First-principles data

| compound | space group | case | expt. | theory | remark | result |
|---|---|---|---|---|---|---|
| LiMnF4 | P21/c, #14 | (001) facet, film thickness 13.1 Å | - | HSE06 hybrid DFT | - | total magnetic moment per atom 0.67 μB/atom |
| CoPSe | Pca21 | (100) surface, 11.0 Å film | - | GGA-PBEsol | - | VBM depth below vacuum 4.98 eV |
| K2PbSSe | P21/m, #11 | (010) facet, film thickness 8.6 Å | - | HISS | - | VBM depth below vacuum 4.20 eV |
| MnHfF6 | R-3, #148 | - | - | GGA-PBEsol | - | formation energy from the elements -3.21 eV per atom |
| WAlO4 | Cmmm, #65 | - | WAlO4 (C2/m): volume 9.78 Å³/atom (diffraction) | r2SCAN+rVV10 | - | V/N 9.8 A^3/atom |
| ordered Mg0.5Zn0.5Se | Cm, #8 | aluminum-for-zinc substitution (site 1 of 4), 1 in every 8 substituted | - | r2SCAN meta-GGA | doubtful | ΔE_sub 1.20 eV |
| CuHgF5 | P-1, #2 | aluminum-for-mercury substitution, 1 in every 4 substituted | - | HSE06 hybrid DFT | doubtful | theoretical widest band gap in the vicinity of the Fermi level 2.154 eV |
| YbGdCu4 | I-4m2, #119 | - | - | GGA-PBEsol | doubtful: the reference from which the result counts may be unsound | excess enthalpy over a mechanical mixture of Fd-3m YbCu2 and Fd-3m GdCu2 -8.070 meV atom⁻¹ |